Calculated properties

Within PET-OMAD-S (machine-learned potential), Mg$_5$ZnTe$_6$ (P31m) is found to have a softest optical mode frequency at q = 0 (negative if unstable) of 35.62 cm^-1.
Within r2SCAN+rVV10, a sheet of TiPtSTe3 (+0.75% biaxial strain in its plane) is found to have a calculated energy gap of 0.00 eV.
Within DFT (PBE), Hf2Ta3C5 (C2/m) (-2% uniaxial strain along [010]) is found to have a density of electronic states g(E) within roughly 0.2 eV on either side of the Fermi level of 0.271 states/eV per atom and a uniaxial stress (+ tensile, − compressive) of -13.56 GPa.
Ga2SeS (P-6m2) was studied in PBE+D3(BJ), where its electron effective mass equals 0.16 mₑ.
Li$_2$OsFeN$_6$ (R-3) (P = 16 GPa) was studied in DFT (PBE), where its magnetic moment equals 0.02 μ_B/atom.
Within r2SCAN+D3(BJ), SrCu$_2$N$_2$ (P2/m) (under biaxial strain of +1.5% in the (010) plane) is found to have a density of electronic states g(E) within roughly 0.2 eV on either side of the Fermi level of 0.611 states/eV per atom.
CrWN$_2$ (Pmm2) (+2% [010] uniaxial strain) was studied in MACE-MPA-0 (machine-learned potential), where its average volume per atom equals 9.2 Å^3/atom.
RuNi (R-3m) (under biaxial strain of +0.8% in the (0001) plane) was studied in PW91, where its density of electronic states g(E) within roughly 0.2 eV on either side of the Fermi level equals 1.447 states/eV per atom, its Fermi-surface average of v$_F$ equals 3.502 10⁵ m/s, its elastic strain energy equals 2.768 meV atom⁻¹ and its average in-plane stress (tensile positive) equals 4.181 GPa.
Within PET-OMat-S (machine-learned potential), Cd$_2$SbBr (R-3m) is found to have an average volume per atom of 29.3 Å^3/atom.
Within r2SCAN meta-GGA, beta-SrSi2 (I41/amd) (+1.2% uniaxial strain along [001]) is found to have an average volume per atom of 22.9 Å^3/atom. As measured, unstrained SrSi2 (I41/amd) has a volume of 22.63 Å³/atom (diffraction).
Within DFT (PBEsol), GaAl$_2$As$_3$ (P3m1) is found to have a bulk modulus B of 72 GPa.
A sheet of Hf2ZrS2Se4 (+2.25% uniaxial strain in its plane, at right angles to a shortest lattice vector, other dimensions held) was studied in r2SCAN+rVV10 (remark: doubtful), where its electron effective mass equals 0.45 mₑ.